DFT results

Nd2 Te3 in Pnma, No. 62 by MS2 → formation energy -1.54 eV per atom; vs expt.: Nd2 Te3 (phase not stated): formation enthalpy = -190 kcal/mol (298 K)
KAg2PS4 in I-42m by MS2 → formation energy -0.49 eV per atom
zinc-blende InP in F-43m by B3LYP → formation energy -0.39 eV per atom; vs expt.: formation enthalpy = -0.39 eV/atom (298 K, thermochemical tables)
Ce1 Pt1 in Cmcm, No. 63 by r2SCAN+rVV10, corrected for spin-orbit coupling → formation energy -1.11 eV per atom; vs expt.: formation enthalpy = -207.6 kJ/mol (298 K, high temperature calorimetry)
triclinic CuWO4 in P-1 by optB86b-vdW → formation energy -1.73 eV per atom; vs expt.: formation enthalpy = -1105 kJ/mol (298 K)
HoB2 in P6/mmm by vdW-DF-cx → formation energy -0.69 eV per atom
karrooite (MgTi2O5) in Cmcm by r²SCAN → formation energy -3.27 eV per atom; vs expt.: formation enthalpy = -2509 kJ/mol (298 K, NIST-JANAF thermochemical tables)
Rh2Si in Pnma by MACE-MPA-0 (a learned potential that was trained on PBE), at its own relaxed structure and not DFT's → formation energy -0.74 eV per atom
defect chalcopyrite HgGa2S4 by HSEsol → formation energy -0.68 eV per atom
Gd1 Ni1 in Cmcm, No. 63 by AM05 → formation energy -0.37 eV per atom; vs expt.: formation enthalpy = -60.6 kJ/mol, or -0.314 eV/atom (powder, direct synthesis calorimetry)
chalcopyrite CuInTe2 by AM05 → formation energy -0.23 eV per atom; vs expt.: formation enthalpy = -107.1 kJ/mol
tetragonal KHF2 by PET-OMat (a learned potential that was trained on PBE), at its own relaxed structure and not DFT's → formation energy -2.28 eV per atom; vs expt.: formation enthalpy = -927.8 kJ/mol (298.15 K, evaluated thermochemical table)
rock salt RbCl by r2SCAN+D4 → formation energy -2.25 eV per atom; vs expt.: formation enthalpy = -104.9 kcal/mol, or -2.274 eV/atom (298 K)
Bi2 O5 Sr2 in Pnma, No. 62 by LDA → formation energy -2.23 eV per atom
O1 Tl2 in R-3m, No. 166 by B3LYP (remark: it relaxed far from the starting structure) → formation energy -0.64 eV per atom; vs expt.: formation enthalpy = -175 kJ/mol, or -0.605 eV/atom (298 K)
Ge1 O4 Zr1 in I4_1/a, No. 88 by rVV10 → formation energy -2.71 eV per atom